First-principles data

1. CaZr5C3 (Cm): r²SCAN ρ_calc 5.37 g/cm^3, signed distance to the hull of all other phases (positive above) 221 meV atom⁻¹, cohesive energy per atom 6.45 eV atom⁻¹, electronic DOS g(E_F) 0.63 per eV per atom
2. Cr₂SiO₄ (I4̄2m): r²SCAN+U V/N 11.8 Å³ per atom; vs measured: Cr2SiO4 (Fddd): volume 10.89 Å³/atom (diffraction)
3. CaAuAs (P63/mmc), start: HSE06: G₀W₀@HSE06 with spin-orbit coupling class margin from G₀W₀ quasiparticle energies 0.87 eV
4. C14 ScFe2 (P63/mmc): r²SCAN highest magnetic moment on any atom 2.49 μ_B, saturation magnetization 0.91 T, magnitude of the spin polarization at the Fermi level 50 %, lowest energy among non-FM spin configurations, referenced to FM 102 meV per magnetic atom; vs measured: net moment 0.967 μB/atom (at 4.2 K, by magnetometry)